1. tungsten diboride (WB2) [R-3m, #166]: HSE12s+SOC calculated energy gap 0.0 eV; vs expt.: WB2 (P63/mmc): band gap = 0 eV (metallic, no gap)
2. InAl2P2As [I-4m2], -4.5% biaxial strain in the (110) plane: HSE03 calculated energy gap 1.6 eV
3. BaZn3Al [I4mm]: PBEsol calculated energy gap 0.0 eV
4. scandium vanadate (ScVO4) [P2/c, #13], -1.6% uniaxial strain along [010]: r²SCAN calculated energy gap 2.2 eV; vs expt.: unstrained ScVO4 (I41/amd): optical gap = 3.49 eV (77 K, lowest band of the luminescence excitation spectrum)
5. Pt2Rh [I4/mmm]: HISS calculated energy gap 0.0 eV
6. wurtzite gallium nitride [P6_3mc, #186], +2.4% uniaxial strain along [11-20]: evGW0@r²SCAN (remark: doubtful: the result may have an error that comes from the set-up or the analysis) calculated energy gap 3.2 eV; vs expt.: unstrained GaN (P63mc): band gap = 3.5 eV (bulk)
7. Ti2CuAl2 [I4mm, #107]: PBEsol+DMFT calculated energy gap 0.0 eV
8. Ca2Au3Ga [Pmm2, #25]: r²SCAN calculated energy gap 0.0 eV
9. TaTi2Co9 [P-3m1, #164]: v2-sregTM calculated energy gap 0.0 eV
10. K5H4F [R-3m, #166]: LDA calculated energy gap 3.1 eV
11. Cu3PtGa4 [P4/mmm]: HISS+SOC calculated energy gap 0.0 eV
12. InAlGaP3 [Cc, #9]: PBEsol calculated energy gap 1.5 eV
13. Ti4Si3Pd [P4/mmm]: vdW-DF3-opt1 calculated energy gap 0.0 eV
14. SrZn4S5 [C2/m, #12]: HSE06 calculated energy gap 2.1 eV
15. Cs2LiTlCl6 [Fm-3m, #225]: r²SCAN calculated energy gap 2.0 eV
16. magnesium metasilicate post-perovskite [Cmcm, #63], -1% uniaxial strain along [010]: HSE06 calculated energy gap 7.1 eV; vs expt.: unstrained MgSiO3 (enstatite, Pbca): band gap = 8.8 eV (300 K, normal-incidence specular reflectance)
17. Gd2MnFe2 [Immm, #71], at 2.5 GPa: PBEsol calculated energy gap 0.0 eV
18. Pd2P4S5O7 [P1, #1]: HSE06 calculated energy gap 2.6 eV
19. YSc3In2N6 [P3m1, #156], +1.5% biaxial strain in the (10-10) plane: HSE06 calculated energy gap 1.5 eV
20. CsRbAg2BrCl3 [Cm, #8]: HSE06 calculated energy gap 3.6 eV
21. SrYF5 [P-1, #2]: evGW0@PBEsol calculated energy gap 9.7 eV
22. Ba2Cu2CoO2S2 [I4/mmm, #139], at 9 GPa: HSE06 calculated energy gap 0.0 eV
23. TiCu2Ga [Fm-3m, #225]: HSE06 calculated energy gap 0.0 eV
24. Cs2Cd2SnTe4 [C2/m]: HSE06 calculated energy gap 1.5 eV
25. Zr2WTa3 [R-3m, #166]: LDA calculated energy gap 0.0 eV
26. PbHg5Se2Te4 [Cm, #8], at 2 GPa: HISS calculated energy gap 0.9 eV
27. MgTiO3 [C2/m], on the lattice of MgSiO3: GW (G0W0 from r²SCAN) calculated energy gap 6.3 eV; vs expt.: unstrained MgTiO3 (R-3): band gap = 3.7 eV (298 K)
28. Zn3Se2Te [Imm2, #44]: OFR2 calculated energy gap 1.3 eV
29. LiSb3O4Cl2 [Amm2]: LDA calculated energy gap 1.8 eV
30. Pb3S2Se [C2/c, #15], -0.8% biaxial strain in the (001) plane: HSE06 calculated energy gap 0.7 eV
31. iron(III) tantalate (FeTaO4) [I-4m2, #119]: r²SCAN0 calculated energy gap 4.7 eV
32. zirconium disulfide (ZrS2) [P6_3mc, #186]: MS-B86bl calculated energy gap 1.3 eV; vs expt.: ZrS2 (phase not stated): band gap = 1.7 eV (bulk)